Calculated properties

Cu3PSe2S2 in Pmn21; r2SCANh; net magnetic moment: 0.00 μB/atom
CuZnF4 in P21/c; r2SCAN; largest atomic moment: 0.77 μB; magnetisation: 0.00 T; lead of parallel spins over the best other order: -1 meV per magnetic atom
RbKS in Pnma; HSE06; calculated band gap: 3.41 eV
La3NbSb5 in P63/mcm; PBE; volume: 28.0 Å³/atom
Ba3FeRuO7 in I4mm; HSE06; band gap by HSE06: 0.00 eV
Cu2FeVO4 in P21/m; r2SCAN+U; largest atomic moment: 3.97 μB; magnetisation: 0.00 T; lead of parallel spins over the best other order: -31 meV per magnetic atom
diamond (C); r2SCAN+D3; volume: 5.6 Å³/atom; vs experiment: volume = 5.67 Å³/atom (293 K, diffraction)
Eu2Pd4Pt2B in Imm2; r2SCAN; bulk modulus: 138 GPa